DFT results

Calculations on monoclinic TaLaO4 with HSE06 hybrid DFT yield a computed least direct gap of 5.17 eV and a computed band gap with spin-orbit coupling of 5.01 eV.
With HSE06+D3, we obtain for LiCuI2 (I-42d) a computed least direct gap of 3.90 eV, a computed band gap with spin-orbit coupling of 3.68 eV, a density of 4.80 g/cm³ and an energy above competing phases of 28 meV/atom.
Calculations on Be2GeTe4 (I-4) with HSE06 hybrid DFT yield a computed least direct gap of 1.16 eV and a computed band gap with spin-orbit coupling of 0.18 eV.
Calculations on ZnLa2O4 (P4_2/ncm) with HSE06 hybrid DFT yield a computed least direct gap of 3.13 eV and a computed band gap with spin-orbit coupling of 3.14 eV.
With HSE06 hybrid DFT, we obtain for Lu2Si2O7 (C2/m) a computed least direct gap of 6.49 eV. Measurements on it find an optical gap of 7.15 eV (10 K, exciton peak in synchrotron VUV luminescence excitation).
Calculations on Al2AgLiSe4 (I-4) with HSE06 hybrid DFT yield a computed least direct gap of 3.23 eV and a computed band gap with spin-orbit coupling of 3.15 eV.
With HSE06 hybrid DFT, we obtain for Mg3As2 (I-42d) a computed least direct gap of 1.99 eV. Experimentally, Mg3As2 (cubic, Ia-3) has a band gap of 2.6 eV.
With HSE06 hybrid DFT, we obtain for InGaS2 (C2/c) a computed least direct gap of 2.02 eV and a computed band gap with spin-orbit coupling of 1.97 eV.
With HSE06 hybrid DFT, we obtain for B20 RuGe a computed least direct gap of 0.70 eV and a computed band gap with spin-orbit coupling of 0.52 eV. As measured, RuGe (P213) has a band gap of 0.15 eV (B20 cubic, ceramic, electrical resistivity).
Calculations on NbRbO3 (P4mm) with HSE06 hybrid DFT yield a computed least direct gap of 4.07 eV and a computed band gap with spin-orbit coupling of 3.07 eV.
With HSE06+D3, we obtain for P2O3 (P21) a computed least direct gap of 1.83 eV, a density of 2.74 g/cm³ and an energy above competing phases of 45 meV/atom. In the lab, P2O3 (P21/m) shows a density of 2130 kg/m³ (298 K).
With r2SCAN meta-GGA, we obtain for AlCuSi2N4 (Pc) a computed least direct gap of 2.78 eV.
With HSE06 hybrid DFT, we obtain for SrLaAlGeO6 (F-43m) a computed least direct gap of 5.22 eV and a computed band gap with spin-orbit coupling of 5.21 eV.
With r2SCAN meta-GGA, we obtain for Sn2BeSi2O7 (P-42_1m) a computed least direct gap of 4.00 eV.
With HSE06 hybrid DFT, we obtain for Ag3VS4 (P-43m) a computed least direct gap of 1.20 eV and a computed band gap with spin-orbit coupling of 0.61 eV.
With HSE06 hybrid DFT, we obtain for OsTl2O5 (P6_3/m) a computed least direct gap of 1.55 eV.
With HSE06 hybrid DFT, we obtain for Sn5Ge3O12 (R-3) a computed least direct gap of 3.82 eV and a computed band gap with spin-orbit coupling of 3.36 eV.
With HSE06 hybrid DFT, we obtain for Mg3B2N4 (Ccce) a computed least direct gap of 3.31 eV, a density of 1.84 g/cm³ and an energy above competing phases of 179 meV/atom.
With HSE06 hybrid DFT, we obtain for TiHgO3 (P-1) a computed least direct gap of 3.26 eV and a computed band gap with spin-orbit coupling of 3.24 eV.
Calculations on Hf2NiCaO7 (Cmcm) with r²SCAN+rVV10 yield a computed least direct gap of 1.03 eV.
With HSE06 hybrid DFT, we obtain for KSr2Si3ON5 (P21/c) a computed least direct gap of 3.76 eV.
Calculations on Th5N4H8 (R-3m) with HSE06 hybrid DFT yield a computed least direct gap of 0.49 eV and a computed band gap with spin-orbit coupling of 0.32 eV.
Calculations on BiAg3Cl6 (R-3) with HSE06 hybrid DFT yield a computed least direct gap of 4.25 eV, a computed band gap with spin-orbit coupling of 2.99 eV, a density of 4.60 g/cm³ and an energy above competing phases of 5 meV/atom.
With HSE06 hybrid DFT, we obtain for IrLiO2 (R-3m) a computed least direct gap of 3.55 eV and a computed band gap with spin-orbit coupling of 3.31 eV.
Calculations on AlSmO3 (R-3c) with HSE06 hybrid DFT (remark: 4f levels left out) yield a computed least direct gap of 6.24 eV.
Calculations on CuPt-type In0.5Ga0.5P with r²SCANh yield a computed least direct gap of 1.60 eV, a computed band gap with spin-orbit coupling of 1.57 eV, a density of 4.48 g/cm³ and an energy above competing phases of 43 meV/atom. As measured, In0.5Ga0.5P (R3m) has a band gap of 1.8 eV (spontaneously ordered sample, approximate value) and a band gap of 1.8 eV (CuPt-ordered, 298 K, spontaneously ordered sample, approximate value).
Calculations on AlTlS2 (C2/c) with r2SCAN meta-GGA yield a computed least direct gap of 2.36 eV.
With HSE06 hybrid DFT, we obtain for ordered In0.5Ga0.5N (P3m1) a computed least direct gap of 1.14 eV and a computed band gap with spin-orbit coupling of 1.13 eV. In the lab, In0.5Ga0.5N (alloy, wurtzite, P63mc) shows a band gap of 1.75 eV (film, 295 K, optical absorption).
Calculations on SnAl2S4 (Pnna) with HSE06 hybrid DFT yield a computed least direct gap of 2.41 eV.
With HSE06 hybrid DFT, we obtain for MoVAgTeO8 (P2/c) a computed least direct gap of 3.14 eV.
Calculations on SnZnF6 (Fm-3m) with HSE06 hybrid DFT yield a computed least direct gap of 6.04 eV and a computed band gap with spin-orbit coupling of 6.04 eV.
Calculations on SnCu2SeS2 (Cmc2_1) with HSE06 hybrid DFT yield a computed least direct gap of 0.60 eV and a computed band gap with spin-orbit coupling of 0.60 eV.